Calculated properties

We ran r²SCAN on Pt4Cu3Al (I4/mmm) (under biaxial strain of +2% in the (001) plane, other dimensions fixed) and found that its DOS within ~0.2 eV of E_F is 0.376 states/eV per atom, its strain energy E_s is 14.12 meV atom⁻¹ and its mean in-plane stress (negative in compression) is 8.140 GPa.

When Hg2GeSiAs4 (P1) is calculated with r²SCAN, the DOS within ~0.4 eV of E_F is 0.205 states/eV per atom.

When ordered Ta0.5Nb0.5N (P-3m1) (biaxial ε_∥ = +0.75%, (11-20) plane) is calculated with optB88-vdW (remark: doubtful), the mean Fermi speed is 4.158 10⁵ m/s.

When Co3Ni3Cu (Cm) is calculated with PBEsol, the heat of formation is 0.0 eV per atom.

We ran PBEsol on BeMn3Te4 (P-4m2) (remark: not the ground state) and found that its calculated electronic band gap is 0.0 eV.

When CsRbNa2Cd2O4 (C2) is calculated with PET-OMat-S (machine-learned potential), the mean atomic volume is 19 Å³ per atom.

When CdHfN2 (I41/amd) (using the ZnHfN2 cell parameters) is calculated with PBEsol, the reciprocal of the direction-averaged inverse hole effective mass is 0.531 m0 and the median energy of optical transitions is 5.268 eV.

When Bi2O2Se (I4/mmm) (ε_[100] = +1.5%, uniaxial) is calculated with PET-MAD-S 1.6 (machine-learned potential), the strain energy E_s is 1.604 meV atom⁻¹ and the applied uniaxial stress (σ > 0 for tension) is 1.839 GPa.

We ran PBEsol on Ag2Cr2SnS6 (C2/m) (C2/m-ordered, unlike-pair fraction 33%) (remark: doubtful: the cells may differ in a second way, such as a distortion that only some of them made, so their differences needn't come from the stated change) and found that its ΔE relative to the C2/m ordered structure (67% unlike pairs) is -5.007 meV atom⁻¹.

We ran OFR2 on SnSbF5 (P1) (using the GeSbF5 cell parameters) and found that its calculated electronic band gap is 4.0 eV.

When PdCu2In2 (R-3m) is calculated with LDA, the heat of formation is -0.1 eV per atom.

We ran r²SCAN on RuPtCuAl3 (Cmmm) and found that its mean atomic volume is 14 Å³ per atom.

When Hf2ZrGeO8 (C2/m) is calculated with SevenNet-l3i5 (machine-learned potential), the mean atomic volume is 12 Å³ per atom.

We ran PBEsol on Li3ScAs2 (P-3m1) (remark: without LO-TO splitting) and found that its highest Γ-point phonon frequency is 480 cm^-1.

We ran r²SCAN on C8H6N2O2Te4 (P-1) (+1% biaxial strain in the (010) plane) and found that its DOS within ~0.4 eV of E_F is 0.088 states/eV per atom.

When C9H5N (P-1) (-1.5% biaxial strain in the (010) plane) is calculated with HSE06+D3(BJ), the calculated electronic band gap is 3.8 eV.

We ran PBEsol on Ta2MnPd9 (P4/mmm) (remark: without LO-TO splitting) and found that its highest Γ-point phonon frequency is 221 cm^-1.

We ran r²SCAN on Y4HfN5 (I4/m) and found that its heat of formation is -2.0 eV per atom.

When Sc2Ag2Cu2CdIn (P-4m2) is calculated with HSE06, the incompressibility is 91 GPa.

When ordered Hf0.75Zr0.25O2 (P-4m2) is calculated with GLLB-SC, the CBM effective mass is 1.21 m0.

When NbRu2Al (Fm-3m) is calculated with BLYP, the heat of formation is -0.7 eV per atom.

We ran r²SCAN on Zr5Ru4Co (P4/mmm) (under 9 GPa pressure) and found that its a-axis lattice constant is 3.207 Å, its lattice parameter c is 15.84 Å, its mass density is 9.369 g/cm3, its ⟨d_NN⟩ is 2.759 Å, its shortest Zr–neighbor distance in the first coordination shell is 2.722 Å and its longest Zr bond length in the first coordination shell is 3.207 Å.

We ran PBEsol on Zn3Cd5Se4Te4 (Cm) and found that its heat of formation is -0.5 eV per atom.

When hexagonal WC (ε_[11-20] = -1.5%, uniaxial) is calculated with PBEsol, the mean atomic volume is 10 Å³ per atom. As measured, unstrained WC (P-6m2) has a volume of 10.38 Å³/atom (300 K, diffraction).

We ran PET-OMat-S (machine-learned potential) on ZrTi2NiSi4 (Pm) (under biaxial strain of -3.6% in the (001) plane, other dimensions fixed) and found that its strain energy E_s is 47.83 meV atom⁻¹ and its mean in-plane stress (negative in compression) is -14.86 GPa.

We ran MACE-MPA-0 (machine-learned potential) on LiMgPdSn-type TiFeCoAl and found that its incompressibility is 191 GPa.

We ran N12-SX on KNaThCl6 (Cm) and found that its calculated E_g (direct) is 6.785 eV.

When SrTe3 (P-421m) is calculated with HSE06, the heat of formation is -0.9 eV per atom.

When LiCd2GaS4 (I-42m) is calculated with vdW-DF-C09, the reciprocal of the direction-averaged inverse hole effective mass is 0.466 m0.

When Mo3WO12 (Cm) (+2% biaxial strain in the (001) plane) is calculated with LDA (remark: doubtful), the reciprocal of the direction-averaged inverse hole effective mass is 1.778 m0.

When rock-salt InP (+2.4% uniaxial deformation along [110], cell otherwise fixed) is calculated with GAM, the DOS within ~0.2 eV of E_F is 0.600 states/eV per atom, the mean Fermi speed is 5.875 10⁵ m/s, the strain energy E_s is 4.226 meV atom⁻¹ and the applied uniaxial stress (σ > 0 for tension) is 2.365 GPa.

When HfNiAgAl (F-43m) is calculated with SevenNet-0 (machine-learned potential), the mean atomic volume is 16 Å³ per atom.